We ran DFT (PBE) on Bi1 Sb1 Se3 (space group #26) and found that its hole effective mass m<sub>h</sub>* harmonically averaged over directions is 0.394 m_e. When ordered Ga<sub>1.5</sub>Al<sub>0.5</sub>O<sub>3</sub> (space group #146) (biaxially strained by +2% in the (0001) plane, cell otherwise fixed) is calculated with DFT (PBE), the mean nearest-neighbour distance is 1.956 Å, the minimum first-shell distance around Al is 1.929 Å and the longest Al–neighbour distance in the first coordination sphere is 2.013 Å. We ran DFT-LDA on anti-Ruddlesden-Popper Ca<sub>4</sub>P<sub>2</sub>O (biaxial ε<sub>∥</sub> = +1.5%, (110) plane) (remark: doubtful) and found that its mean high-frequency relative permittivity is 8.044 and its mean long-wavelength refractive index is 2.836. When high quartz (silicon dioxide) (uniaxially strained by +0.5% along [11-20]) is calculated with DFT (PBEsol), the mean atomic volume is 14 Å^3/atom. As measured, unstrained SiO2 (P6222) has a volume of 13.23 Å³/atom (diffraction). We ran r2SCAN meta-GGA on Hf1 O3 Pd1 (space group #148) (keeping the NiHfO<sub>3</sub> lattice) and found that its density of electronic states g(E) within roughly 0.2 eV on either side of the Fermi level is 0.915 states/eV per atom. When Fe1 Hf1 O6 Sr2 (space group #123) is calculated with DFT (PBEsol), the crystallographic density D<sub>x</sub> is 6.900 g/cc, the mean nearest-neighbour distance is 2.081 Å, the lattice constant a is 5.494 Å, the cell length c is 4.031 Å and the avg. NN distance at the Hf site (6 neighbors) is 2.025 Å. When MnPS<sub>3</sub> (manganese phosphorus trisulfide) (space group #12) (uniaxially strained by +0.75% along [010]) is calculated with LDA+U, the net spin moment is 0.0 Bohr magnetons per atom. When O6 Sn1 Sr1 Ti2 (space group #225) is calculated with MACE-MPA-0+D3(BJ) (machine-learned potential), the polycrystalline P-wave velocity is 7.748 km s⁻¹, the polycrystalline transverse sound velocity is 4.316 km s⁻¹ and the elastic Debye temperature θ<sub>D</sub> is 624.0 K. We ran r2SCAN meta-GGA on VFeBi (space group F-43m) and found that its conduction-band effective mass is 0.63 m_e. When Ni2SeS (space group P-6m2) (+3.6% shear strain between [1-100] and [0001]) is calculated with PET-MAD-S 1.6 (machine-learned potential), the strain-induced change in total energy is 0.115 meV/atom and the τ<sub>shear</sub> is 0.131 GPa. When HfSiO<sub>4</sub> (hafnium orthosilicate) (space group #65) is calculated with GW (G0W0 from PBE), the calculated energy band gap is 3.8 eV. In the lab, HfSiO4 (amorphous) shows a band gap of 6.0 eV. When Ge1 N4 Si2 (space group #74) (biaxial ε<sub>∥</sub> = -2.4%, (001) plane) is calculated with DFT (PBE), the direction-averaged in-plane stress σ<sub>ip</sub> (positive for tension) is -13.54 GPa. We ran DFT (PBEsol) on Cd5HgSe6 (space group Cm) and found that its calculated energy band gap is 0.2 eV. We ran PET-OMAD-S (machine-learned potential) on Al1 B2 N3 (space group #8) (uniaxially strained by +2% along [001]) and found that its mean atomic volume is 9 Å^3/atom. We ran PET-OMAD-S (machine-learned potential) on SiC (silicon carbide) (space group #156) and found that its lowest optical-branch frequency at the BZ center (negative for an imaginary mode) is 157.8 cm^-1. We ran DFT (PBE) on Al (aluminum) and found that its density of electronic states g(E) within roughly 0.2 eV on either side of the Fermi level is 0.389 states/eV per atom, its average band velocity magnitude at E<sub>F</sub> is 14.97 10⁵ m/s, its modulus of rigidity (Hill average) is 32.06 GPa, its VRH Young's modulus is 84.62 GPa, its elastic stiffness c11 is 114.6 GPa and its elastic stiffness c12 is 60.03 GPa. When Al (Fm-3m) is measured, the shear modulus is 25 GPa, the Young's modulus is 70 GPa (thin rod), the C11 is 107 GPa (cubic, single crystal, 298 K) and the C12 is 60.7 GPa (300 K). We ran r2SCAN meta-GGA on Ag1 Al2 Cu1 (space group #187) and found that its mean atomic volume is 15 Å^3/atom. When perovskite-type LaRh<sub>3</sub>B (uniaxially strained by +0.75% along [001]) is calculated with DFT (PBEsol), the density of electronic states g(E) within roughly 0.2 eV on either side of the Fermi level is 0.719 states/eV per atom, the strain-induced change in total energy is 0.688 meV/atom and the axial stress under uniaxial loading (tensile positive) is 1.923 GPa. When galena (lead sulphide) (space group #225) (uniaxially strained by +3.6% along [111]) is calculated with DFT (PBEsol), the mean atomic volume is 26 Å^3/atom. In experiments on unstrained PbS (Fm-3m), the volume is 26.06 Å³/atom (250 K, diffraction). When hexagonal hafnium diboride is calculated with PET-OMat-S (machine-learned potential), the lowest optical-branch frequency at the BZ center (negative for an imaginary mode) is 437.6 cm^-1. When wurtzite GaAs (space group P63mc) is calculated with DFT-LDA, the ΔE<sub>f</sub> is -0.3 eV atom⁻¹. When GaAs (F-43m) is measured, the formation enthalpy is -71 kJ/mol (298 K). When half-Heusler LuNiSb (biaxial ε<sub>∥</sub> = +2.4%, (111) plane) is calculated with MACE-MPA-0 (machine-learned potential), the lowest optical-branch frequency at the BZ center (negative for an imaginary mode) is 145.3 cm^-1. We ran PBE+D3(BJ) on Ge1 Se6 Sn2 (space group #12) (biaxial ε<sub>∥</sub> = -1.2%, (001) plane) and found that its mean atomic volume is 24 Å^3/atom. When Cd2SeTe (space group P3m1) (-0.8% biaxial strain in the (0001) plane) is calculated with bond-order (force field) (remark: without LO-TO splitting), the highest phonon wavenumber at q = 0 (without LO–TO splitting) is 216 cm^-1.